Within PET-OMat-S (machine-learned potential), Ti3HfAl2C2 [No. 156] is found to have a formation energy from the elements of -0.71 eV per atom.
Within PET-OMat-S (machine-learned potential), Ti2VC3 [Immm] is found to have an atomic volume of 9.8 Å³ per atom.
In2Ga2AlP5 [No. 119] was studied in SCAN+rVV10, where its me* equals 0.21 m_e.
In4S4TeSe [No. 44] was studied in PBEsol, where its incompressibility equals 17 GPa.
Within HSE06, Co2C [No. 58] (remark: doubtful: it includes the strain energy of another functional's geometry) is found to have a formation energy from the elements of 0.60 eV per atom. In experiments on it, the formation enthalpy is 16.7 kJ/mol, or 0.0577 eV/atom (298 K).
TaWMoAs3 [No. 146] was studied in PBEsol, where its elastic constant C33 equals 398.1 GPa, its elastic constant C44 equals 176.9 GPa, its Poisson's ratio (Voigt–Reuss–Hill average) equals 0.264, its polycrystalline longitudinal sound velocity equals 5.486 km/s, its speed of sound (shear waves, polycrystal) equals 3.109 km/s and its elastic Debye temperature θD equals 406.5 K.
Within PBEsol, ceria (CeO2) (under biaxial strain of +1.5% in the (111) plane) is found to have an atomic volume of 13.3 Å³ per atom. Measurements on unstrained CeO2 (Fm-3m) find a volume of 13.19 Å³/atom (295 K, diffraction).
Cd3Hg5S6Se2 [No. 156] was studied in r²SCAN (remark: without LO-TO splitting), where its highest-frequency Γ mode without LO–TO splitting equals 286 1/cm.
Ti3N [No. 65] (lattice fixed to that of Ti3O) was studied in WC, where its DOS within ~0.2 eV of EF equals 0.654 states/eV per atom and its mean magnitude of the group velocity on the Fermi surface equals 2.775 10⁵ m/s.
Within HSE06+D3(BJ), Pt3Te5Se [No. 146] is found to have an atomic volume of 22.4 Å³ per atom.
Within AM05+SOC, Sc4Sb3S [No. 65] is found to have a DOS within ~0.2 eV of EF of 0.352 states/eV per atom.
Within SG4, SrGa2Ge2 [No. 164] is found to have a calculated VBM–CBM gap of 0.00 eV.
Ba2ReH7 [No. 8] was studied in vdW-DF-cx (remark: without LO-TO splitting), where its highest-frequency Γ mode without LO–TO splitting equals 2002 1/cm.
PbTa2O6 [No. 123] (uniaxial strain ∥ [001]: +2.25%) was studied in r²SCAN (remark: without LO-TO splitting), where its highest-frequency Γ mode without LO–TO splitting equals 833 1/cm.
Cs2SnH6 [No. 164] was studied in PBEsol, where its elastic constant C33 equals 21.38 GPa, its elastic constant C44 equals 11.15 GPa, its Poisson's ratio (Voigt–Reuss–Hill average) equals 0.232, its polycrystalline longitudinal sound velocity equals 2.747 km/s, its speed of sound (shear waves, polycrystal) equals 1.622 km/s and its elastic Debye temperature θD equals 207.6 K.
Within PBEsol+SOC, Co3NiMn4 [No. 229] is found to have a net magnetic moment μ of 2.13 μB/atom.
Within LDA, CSi5 [No. 36] is found to have a formation energy from the elements of 0.28 eV per atom.
Ga2AlBN4 [No. 111] was studied in PBEsol, where its incompressibility equals 226 GPa.
Within PBEsol, Li3Cl2At [No. 44] (under biaxial strain of -1.2% in the (001) plane) is found to have a calculated VBM–CBM gap of 3.09 eV.
Ta3NbPt [Cm] was studied in optB88-vdW, where its DOS within ~0.4 eV of EF equals 0.859 states/eV per atom.
CsCo2P2 [No. 139] was studied in HSE06, where its frequency of the lowest Γ-point optical mode (negative values denote imaginary frequencies) equals 72.52 1/cm.
Within rVV10, ZrTiTe4 [No. 10] (-3% strain along the [001] axis, no transverse cell relaxation) is found to have a strain energy Es of 6.894 meV/atom and an axial stress under uniaxial loading (tensile positive) of -2.509 GPa.
Within HISS, LaNbO4 [No. 88] (ε_biax = +1.6% in the (001) plane, all other strains zero) is found to have a calculated lowest direct band-gap energy E_dir of 6.727 eV, a strain energy Es of 7.096 meV/atom and an average in-plane stress (tensile positive) of 4.878 GPa. In the lab, LaNbO4 (C2/c) shows an optical gap of 4.35 eV (from a fit that allows for excitons, at an unstated temperature, by diffuse reflectance, on a powder).
Within BEEF-vdW, La2AlSi [No. 38] is found to have a formation energy from the elements of -0.59 eV per atom.
Within r²SCAN, Cd2Zn5S4Se3 [No. 160] (remark: without LO-TO splitting) is found to have a highest-frequency Γ mode without LO–TO splitting of 331 1/cm.
Within PET-OMAD-S (machine-learned potential), MgHgS2 [No. 115] is found to have a Voigt–Reuss–Hill shear modulus of 16.14 GPa, a Hill Young's modulus EH of 44.26 GPa, an elastic constant C11 of 86.38 GPa, an elastic constant C12 of 38.25 GPa, an elastic constant C13 of 50.95 GPa and an elastic constant C33 of 63.46 GPa.
GaCl [No. 12] ([100], [010] shear strain component = +3.6%) was studied in optPBE-vdW, where its frequency of the lowest Γ-point optical mode (negative values denote imaginary frequencies) equals 50.78 1/cm.
alpha-CdIn2Se4 was studied in PBEsol (remark: doubtful), where its average high-frequency dielectric constant equals 8.023 and its directionally averaged long-wavelength refractive index equals 2.833.
MgNb2S6 [No. 12] (lattice fixed to that of MgV2S6) was studied in PBEsol, where its mean nearest-neighbour (NN) spacing equals 2.276 Å and its mean bond length between the Nb site and its 5 nearest neighbours equals 2.350 Å.
Zn3Al [No. 12] (under biaxial strain of -2% in the (010) plane) was studied in PBEsol (remark: doubtful: the k-mesh, or the interpolation on it, may be too coarse), where its strain energy Es equals 4.236 meV/atom and its average in-plane stress (tensile positive) equals -1.705 GPa.
In2Al2N3Sb [No. 5] was studied in PET-OMAD-S (machine-learned potential), where its frequency of the lowest Γ-point optical mode (negative values denote imaginary frequencies) equals 99.06 1/cm.
Within WC, C15 CsBi2 is found to have an atomic volume of 37.4 Å³ per atom.